Calculated properties

Ta3Co8Al (space group R3m), at 15 GPa by PW91 (remark: doubtful: the result may have an error that comes from the set-up or the analysis) -> net magnetization 0.00 Bohr magnetons per atom
TaVN2 (space group P-6, no. 174), ε = +1.5% along [1-100], all other strain components zero by SevenNet-0 (machine-learned potential) -> strain energy 1.904 meV atom⁻¹, uniaxial stress σ (positive in tension) 3.809 GPa
L12 Cu3Ag (space group Pm-3m, no. 221) by r2SCAN -> D(E) averaged from about 0.2 eV below to about 0.2 eV above E_F 0.270 states/eV per atom
Ca3SrNb2O9 (space group P-3m1, no. 164) by PBEsol (remark: doubtful) -> hole conductivity effective mass (directional harmonic mean) 1.820 m_0
Hf3NbO8 (space group I-42m, no. 121) by r2SCAN -> mean atomic volume 11.0 Å3/atom
TiCo2Al (space group P4/mmm, no. 123), -0.8% [001] uniaxial strain by LDA -> mean atomic volume 11.6 Å3/atom
MnCl2 (space group C2/m) by rSCAN -> largest on-site spin moment 4.509 Bohr magnetons
ferroelectric LiNbO3 (space group R3c), -1.5% biaxial strain in the (11-20) plane by GLLB-SC (remark: doubtful) -> electron effective mass m* 1.54 m_0
Ag (space group Fm-3m) by PW91 -> avg. Fermi velocity v_F 13.93 10⁵ m/s, Hill shear modulus 26.48 GPa, E_Hill 72.54 GPa, c11 112.1 GPa, c12 82.99 GPa, c44 39.54 GPa; vs experimental value: shear modulus = 29 GPa (polycrystal, cast block, average over directions, torsion), Young's modulus = 82.7 GPa (293 K, isotropic aggregate), C11 = 124 GPa (single crystal, 300 K), C12 = 89.4 GPa (single crystal), C44 = 46.5 GPa (single crystal, 300 K)
TiO2(B), at p = 2 GPa by PBE -> maximum distance from O to its first-shell neighbors 2.148 Å, relative volume change -1.087 %
cubic SrTiO3 (space group Pm-3m), at 4.5 GPa by PW91 (remark: doubtful) -> hole conductivity effective mass (directional harmonic mean) 1.102 m_0
Mn2Ag4GaSi (space group R-3m, no. 166) by PBEsol (remark: doubtful: it includes the strain energy of another functional's geometry) -> E_form 0.21 eV atom⁻¹
ordered InGa0.5Al0.5S3 (space group R3, no. 146) by PBE -> electron effective mass m* 0.09 m_0
Ti2NbN3 (space group P-3m1), +2.4% biaxial strain in the (0001) plane, other dimensions held by PBE -> D(E) averaged from about 0.2 eV below to about 0.2 eV above E_F 0.510 states/eV per atom, mean in-plane normal stress in the tension-positive convention 13.71 GPa
Ba2Sc2MnO6 (space group I4/mmm, no. 139) by rSCAN -> calculated VBM–CBM gap 0.00 eV
ordered Ba0.5Sr0.5TiO3 (space group P4mm, no. 99), ε = +2.4% along [100], all other strain components zero by r2SCAN+D3(BJ) -> calculated minimum vertical band gap 2.627 eV; vs experimental value: Ba0.5Sr0.5TiO3 (alloy, Pm-3m): smallest direct gap = 3.96 eV (film, optical transmittance)
ordered LiTa0.5Nb0.5O3 (space group C2, no. 5), +1% [001] uniaxial strain by PBEsol -> calculated minimum vertical band gap 3.892 eV
Pb3CdSe4 (space group C2/m, no. 12), biaxial ε_∥ = +1.5%, (100) plane by r2SCAN -> calculated VBM–CBM gap 1.02 eV
ordered PdGe0.5Si0.5 (space group Pmma, no. 51) by PBE -> mass density 8.499 g cm⁻³, mean nearest-neighbor separation 2.556 Å, lattice parameter a 4.887 Å, unit-cell parameter b 4.888 Å, c lattice constant 5.129 Å, average of the 6 shortest interatomic distances from the Pd site 2.587 Å
In2NSb (space group Pmn21, no. 31) by r2SCAN (remark: doubtful) -> D(E) averaged from about 0.2 eV below to about 0.2 eV above E_F 0.242 states/eV per atom
ordered Ge0.2Si0.8C (space group R3m, no. 160) by PBE -> mean atomic volume 10.8 Å3/atom
ordered Mg0.5Zn0.5O (space group P-3m1, no. 164), +1.2% [11-20] uniaxial strain by PET-MAD-S 1.6 (machine-learned potential) (remark: without LO-TO splitting) -> ω_max(Γ) 666 1/cm
ordered W0.25Mo0.75S1.5Se0.5 (space group Pm, no. 6), +0.5% [010] uniaxial strain by PBE+D3(BJ) -> hole conductivity effective mass (directional harmonic mean) 0.741 m_0, strain energy 0.246 meV atom⁻¹, uniaxial stress σ (positive in tension) 1.032 GPa
Li2W2O7 (space group P-1, no. 2), biaxial ε_∥ = -2%, (001) plane by r2SCAN -> maximum distance from O to its first-shell neighbors 2.198 Å, strain component in the direction normal to (001) 2.308 %
NbZr3O8 (space group R-3m), at 2.5 GPa by PBE (remark: doubtful) -> D(E) averaged from about 0.4 eV below to about 0.4 eV above E_F 0.315 states/eV per atom
Zr3Ti5Si8 (space group Pmm2) by LDA -> D(E) averaged from about 0.4 eV below to about 0.4 eV above E_F 0.600 states/eV per atom
delafossite CuInO2 (space group R-3m, no. 166) by PBEsol -> lattice parameter a 3.310 Å, c lattice constant 17.31 Å, mass density 6.380 g cm⁻³, mean nearest-neighbor separation 1.915 Å; vs experimental value: a = 3.29, c = 17.39 Å (3-layer polytype, powder)
tetrataenite (NiFe), +0.75% [001] uniaxial strain by EAM (force field) -> minimum optical phonon frequency ω_min at the Γ point (imaginary modes negative) 367.6 1/cm
SnGe3Se4 (space group C2/m), +0.5% biaxial strain in the (001) plane by r2SCAN -> mean atomic volume 23.7 Å3/atom
HfVN2 (space group P4/mmm, no. 123), spin-unpolarized by PBEsol -> D(E) averaged from about 0.4 eV below to about 0.4 eV above E_F 0.722 states/eV per atom, ΔE with respect to the FM-initialized state 12.51 meV per V atom
SiO2 (space group Ima2), +0.5% biaxial strain in the (001) plane by PBE+D3 -> electron effective mass m* 0.60 m_0; vs experimental value: SiO2 (amorphous): electron mass = 0.5 m_e (film, tunnelling effective mass, thermally grown thin oxide, Fowler-Nordheim tunnelling)
Na3Cl2Br (space group P-6m2, no. 187), biaxial ε_∥ = +3%, (0001) plane by PW91 -> mean atomic volume 25.7 Å3/atom